DFT results

Q: What does DFT (PBE) give for HfVSe<sub>4</sub> (hafnium vanadium selenide) (space group No. 123)?
A: The average volume per atom is 21.9 Å³ per atom.

Q: What does MS2 give for rhombohedral copper scandium oxide (at 6 GPa)?
A: The electronic DOS in a window of about ±0.2 eV centered on the Fermi energy is 0.774 states/eV per atom.

Task: estimate the HSEsol result for h-BN (space group P63/mmc) (-2.4% uniaxial strain along [1-100], other dimensions held).
Answer: computed minimum direct band gap 4.874 eV
When BN (hexagonal (h-BN), P63/mmc) is measured, the smallest direct gap is 6.4 eV (film, 300 K, photocurrent spectroscopy).

Q: What does GFN1-xTB (tight binding) give for InAuAl<sub>2</sub>P<sub>4</sub> (indium gold aluminum phosphide) (space group No. 25) (-2.4% uniaxial strain along [010], other dimensions held)?
A: The E<sub>strain</sub> is 4.063 meV atom⁻¹ and the longitudinal stress in uniaxial tension (+) or compression (−) is -2.503 GPa.

Q: What does r2SCAN meta-GGA give for layered perovskite Sr<sub>2</sub>VO<sub>4</sub>?
A: The mass density is 5.243 g/cm³, the average nearest-neighbor distance ⟨d<sub>NN</sub>⟩ is 2.100 Å, the a is 3.801 Å, the lattice constant c is 12.72 Å and the mean distance d<sub>avg</sub> of the 6 nearest atoms from the V site is 1.935 Å.
As measured, it has a = 3.837, c = 12.543 Å (powder, 280 K, high-resolution synchrotron XRD).

Task: estimate the rev-vdW-DF2 result for TiNb (space group Cmmm) (remark: doubtful: it includes the strain energy of another functional's geometry).
Answer: formation enthalpy 0.03 eV atom⁻¹

Task: estimate the PET-MAD-S 1.6+D3(BJ) (machine-learned potential) result for MoWS<sub>4</sub> (molybdenum tungsten sulfide) (space group No. 187) (+1% biaxial strain in the (0001) plane).
Answer: average volume per atom 18.2 Å³ per atom

Q: What does rev-vdW-DF2 give for BP (boron monophosphide) (space group No. 187) (remark: without LO-TO splitting)?
A: The highest-frequency Γ mode without LO–TO splitting is 965 1/cm.
Experimentally, BP (zinc blende, F-43m) has a highest zone-centre phonon of 794 cm⁻¹ (300 K, Raman scattering).

Q: What does PET-MAD-S 1.6+D3(BJ) (machine-learned potential) give for SnSiC<sub>2</sub> (space group No. 160)?
A: The formation enthalpy is 0.34 eV atom⁻¹.

Q: What does DFT-LDA give for CuFeSe2 (space group P3m1)?
A: The electronic DOS in a window of about ±0.2 eV centered on the Fermi energy is 1.155 states/eV per atom, the ⟨v<sub>F</sub>⟩ is 1.899 10⁵ m/s, the near-E<sub>F</sub> spin polarization is -39.30 % and the max. atomic spin moment m<sub>s</sub> is 2.986 Bohr magnetons.

Task: estimate the DFT (PBE) result for HfGeSi2O8 (space group C2) (remark: doubtful).
Answer: orientationally averaged effective hole mass (harmonic average) 2.796 m_e

Q: What does BLYP give for RhAuSn2 (space group P-3m1)?
A: The electronic DOS in a window of about ±0.2 eV centered on the Fermi energy is 0.566 states/eV per atom and the ⟨v<sub>F</sub>⟩ is 6.737 10⁵ m/s.

Q: What does DFT (PBEsol) give for LaBiAl<sub>2</sub>O<sub>6</sub> (lanthanum bismuth aluminum oxide) (space group No. 155) (-1% biaxial strain in the (0001) plane)?
A: The average volume per atom is 10.6 Å³ per atom.

Q: What does DFT (PBEsol) give for SnZn<sub>3</sub>S<sub>4</sub> (tin zinc sulfide) (space group No. 65)?
A: The mass density is 5.228 g/cm³, the average nearest-neighbor distance ⟨d<sub>NN</sub>⟩ is 2.536 Å, the a is 7.378 Å, the b-axis length is 10.34 Å, the lattice constant c is 3.689 Å and the mean distance d<sub>avg</sub> of the 6 nearest atoms from the Zn site is 2.566 Å.

Q: What does LAK give for GaB<sub>3</sub>N<sub>2</sub>As<sub>2</sub> (space group No. 160)?
A: The computed bandgap energy is 0.00 eV.

Task: estimate the DFT (PBEsol) result for Sn<sub>5</sub>ZnP<sub>2</sub>BiAs (space group No. 38).
Answer: formation enthalpy 0.14 eV atom⁻¹